crystal; symmetry; case; method; result; measured
HfNbO4; P-4m2; ε_[110] = -3.6%, uniaxial; DFT (LDA); DOS within ~0.2 eV of EF 0.634 states/eV per atom; -
β-FeB; Pnma; spins ferromagnetic; DFT-PBE; "DOS within ~0.2 eV of EF 0.783 states/eV per atom; spin polarization near the Fermi level -74.18 %; largest single-site spin moment (m_max) 1.204 Bohr magnetons"; FeB (Pnma): ordered moment = 1.1 μB (for Fe, 4 K, magnetisation)